First-principles data

- L10 PtZn (P4/mmm), at 9 GPa: PBE+SOC density of states within about 0.2 eV of the Fermi energy 0.217 states/eV per atom, Fermi velocity averaged over the Fermi surface 11.02 10⁵ m/s
- Heusler TiCo2Sn (Fm-3m): DFT-PBEsol (remark: doubtful) density of states within about 0.2 eV of the Fermi energy 0.352 states/eV per atom
- CoPt2NiAl4 (Amm2): LDA (VWN) density of states within about 0.2 eV of the Fermi energy 0.450 states/eV per atom
- Sn2Si3 (R-3m), on the lattice of Ge2Si3: DFT (LDA) density of states within about 0.2 eV of the Fermi energy 0.126 states/eV per atom
- rhombohedral TiNbCo3Al3 (R-3m, no. 166): DFT-r2SCAN density of states within about 0.2 eV of the Fermi energy 0.486 states/eV per atom
- cubic CoCuNiSn (F-43m, no. 216): DFT (LDA) density of states within about 0.2 eV of the Fermi energy 0.876 states/eV per atom, Fermi velocity averaged over the Fermi surface 3.541 10⁵ m/s, spin polarisation in the vicinity of the Fermi level -16.68 %, largest local spin magnetic moment μ_spin 0.283 μ_B
- monoclinic CaHfH6 (C2/m, no. 12), with the lattice vectors of SrHfH6: DFT (LDA) (remark: doubtful) density of states within about 0.2 eV of the Fermi energy 0.024 states/eV per atom
- tetragonal ordered W0.875Mo0.125 (P-4m2, no. 115): DFT-r2SCAN density of states within about 0.2 eV of the Fermi energy 0.303 states/eV per atom
- trigonal CdMn3Te4 (P-3m1, no. 164), pressurized to 6 GPa: optB86b-vdW density of states within about 0.2 eV of the Fermi energy 0.553 states/eV per atom, spin polarisation in the vicinity of the Fermi level 16.95 %, largest local spin magnetic moment μ_spin 3.683 μ_B
- cubic niobium metal (Nb) (Fm-3m, no. 225): DFT-PBE density of states within about 0.2 eV of the Fermi energy 1.532 states/eV per atom
- MoReS4, sheet, +6% biaxial strain in its plane: WC density of states within about 0.2 eV of the Fermi energy 0.615 states/eV per atom
- Si3C2 (Cm): DFT-PBE density of states within about 0.2 eV of the Fermi energy 0.152 states/eV per atom
- CsCl-type ruthenium monosilicide, biaxial ε_∥ = -1.5%, (110) plane: DFT-r2SCAN density of states within about 0.2 eV of the Fermi energy 0.103 states/eV per atom, strain-induced change in total energy 8.057 meV per atom, mean in-plane stress σ_∥ (positive = tensile) -7.239 GPa
- Ti3Hf2C2N3 (Imm2), +2% biaxial strain in the (001) plane, other dimensions held: DFT-r2SCAN density of states within about 0.2 eV of the Fermi energy 0.337 states/eV per atom, mean in-plane stress σ_∥ (positive = tensile) 12.32 GPa
- hexagonal LaIr5 (P6/mmm, no. 191): LAK density of states within about 0.2 eV of the Fermi energy 1.234 states/eV per atom
- tetragonal Na2Mg5Sn3 (I4/mmm, no. 139), +2.25% biaxial strain parallel to (001), zero out-of-plane strain: DFT-PBEsol density of states within about 0.2 eV of the Fermi energy 0.321 states/eV per atom, strain-induced change in total energy 4.158 meV per atom, mean in-plane stress σ_∥ (positive = tensile) 1.175 GPa
- orthorhombic Ag5CuSn2 (Pmm2, no. 25), under uniaxial strain of -1% in the [010] direction: DFT-PBE density of states within about 0.2 eV of the Fermi energy 0.291 states/eV per atom, strain-induced change in total energy 0.404 meV per atom, uniaxial stress (tension positive) -0.709 GPa
- Ti2InN MAX phase, under uniaxial strain of +3% in the [0001] direction: DFT-PBEsol density of states within about 0.2 eV of the Fermi energy 0.472 states/eV per atom
- cubic ZnAg2Ge (Fm-3m, no. 225): DFT-PBE density of states within about 0.2 eV of the Fermi energy 0.321 states/eV per atom, Fermi velocity averaged over the Fermi surface 10.00 10⁵ m/s, C11 69.57 GPa, C12 81.31 GPa, C44 12.73 GPa, intraband plasma frequency ω_p (isotropic average) 6.867 eV
- cubic TaMo3C4 (Pm-3m, no. 221): DFT-r2SCAN density of states within about 0.2 eV of the Fermi energy 0.517 states/eV per atom, G_H 183.8 GPa, polycrystalline Young's modulus (Hill) 468.4 GPa, C11 684.6 GPa, C12 177.2 GPa, C44 147.8 GPa
- MnP-type nickel monosilicide (Pnma, no. 62), biaxial ε_∥ = -0.8%, (001) plane: DFT-PBEsol (remark: doubtful: the k-mesh, or the interpolation on it, may be too coarse) density of states within about 0.2 eV of the Fermi energy 0.273 states/eV per atom
- HfSnSe2Te2, sheet: DFT-r2SCAN density of states within about 0.2 eV of the Fermi energy 0.246 states/eV per atom
- tetragonal TaCo2Ag (P4/mmm, no. 123): DFT-PBEsol (remark: doubtful) density of states within about 0.2 eV of the Fermi energy 0.156 states/eV per atom
- AcH2 (Fm-3m), -2.25% uniaxial strain along [111], other dimensions held: r2SCAN+rVV10 density of states within about 0.2 eV of the Fermi energy 0.282 states/eV per atom, Fermi velocity averaged over the Fermi surface 6.051 10⁵ m/s, strain-induced change in total energy 3.565 meV per atom, uniaxial stress (tension positive) -2.898 GPa
- cubic InPt (Pm-3m, no. 221), with the lattice vectors of InRh: DFT-PBE density of states within about 0.2 eV of the Fermi energy 0.327 states/eV per atom, Fermi velocity averaged over the Fermi surface 10.69 10⁵ m/s
- zinc-blende tantalum monocarbide, +4.5% shear, axes [001] and [110]: WC density of states within about 0.2 eV of the Fermi energy 0.367 states/eV per atom, Fermi velocity averaged over the Fermi surface 6.829 10⁵ m/s
- Sr2Fe2OS2F2 (I4/mmm): DFT-PBE density of states within about 0.2 eV of the Fermi energy 0.402 states/eV per atom, largest local spin magnetic moment μ_spin 3.389 μ_B [measured: ordered moment 3.3 μB (for Fe, 12 K, neutron powder diffraction)]
- monoclinic AgPd2FeO4 (C2/m, no. 12), biaxial ε_∥ = -3%, (001) plane: DFT-PBEsol density of states within about 0.2 eV of the Fermi energy 0.611 states/eV per atom, spin polarisation in the vicinity of the Fermi level -20.87 %, largest local spin magnetic moment μ_spin 1.675 μ_B, mean in-plane stress σ_∥ (positive = tensile) -9.009 GPa
- tetragonal La2AgZnSb4 (P-4m2, no. 115), biaxial ε_∥ = -3%, (001) plane: LAK density of states within about 0.2 eV of the Fermi energy 0.197 states/eV per atom
- tetragonal titanium monoaluminide (TiAl) (P4/nmm, no. 129): DFT (LDA) density of states within about 0.2 eV of the Fermi energy 0.966 states/eV per atom, Fermi velocity averaged over the Fermi surface 2.478 10⁵ m/s
- molybdenum(IV) telluride (MoTe2), 2D form: PBE+rVV10L density of states within about 0.2 eV of the Fermi energy 0.241 states/eV per atom
- ScIrSi3 (I4mm), +1.5% uniaxial strain along [110]: r2SCAN+rVV10 density of states within about 0.2 eV of the Fermi energy 0.282 states/eV per atom